{"formula": "CuZn2GaTe4", "sg": "I-42m", "case": "(100) plane strained biaxially by -1.6%", "xc": "hybrid DFT (HSE06)", "cell volume per atom [A^3/atom]": 28}
{"formula": "CuS2", "sg": "Pnnm", "xc": "PBEsol+DMFT", "calculated band gap [eV]": 0.0, "lab value": "CuS2 (pyrite, Pa-3): band gap = 0 eV (a metal, no gap)"}
{"formula": "CuGaGe", "sg": "F-43m", "xc": "rSCAN", "formation energy from the elements [eV atom⁻¹]": 0.0}
{"formula": "CdAlPSe", "sg": "R3m", "case": "lattice parameters set to CdAlAsSe values", "xc": "DFT-PBEsol", "calculated direct band gap [eV]": 1.180}
{"formula": "NaAsS2", "sg": "R-3m", "case": "lattice parameters set to NaAsSe2 values", "xc": "hybrid DFT (HSE06)", "calculated band gap [eV]": 1.5, "lab value": "unstrained NaAsS2 (P21/c): band gap = 2.23 eV"}
{"formula": "wurtzite BeO", "sg": "P63mc", "case": "at 4 GPa", "xc": "hybrid DFT (HSE06)", "calculated direct band gap [eV]": 9.724, "lab value": "BeO (P63mc) at ambient pressure: band gap = 10.59 eV (ground-state structure, not zinc-blende)"}
{"formula": "PtCoO2", "sg": "R-3m", "case": "under 10 GPa pressure", "xc": "DFT (r2SCAN)", "cell volume per atom [A^3/atom]": 10}
{"formula": "ErSi2", "sg": "P6/mmm", "xc": "DFT-PBEsol", "remark": "not the ground state", "net magnetic moment μ [μB/atom]": 0.8}
{"formula": "V2Ni2PtPd", "sg": "Pmm2", "case": "-1% biaxial strain in the (100) plane", "xc": "DFT (r2SCAN)", "calculated band gap [eV]": 0.0}
{"formula": "Al3Ga2PAs4", "sg": "Imm2", "case": "under 2 GPa pressure", "xc": "DFT (r2SCAN)", "lowest zone-center optical phonon frequency (negative if imaginary) [cm^-1]": 70.67}
{"formula": "Ca2InGaN2", "sg": "P4mm", "case": "under 9 GPa pressure", "xc": "AM05", "density of states within about 0.2 eV of the Fermi energy [states/eV per atom]": 0.135}
{"formula": "SO2", "sg": "P2_1", "case": "under 3 GPa pressure", "xc": "r2SCAN+D3(BJ)", "cell volume per atom [A^3/atom]": 15, "lab value": "SO2 (Aea2) at ambient pressure: volume = 18.45 Å³/atom (143 K, diffraction)"}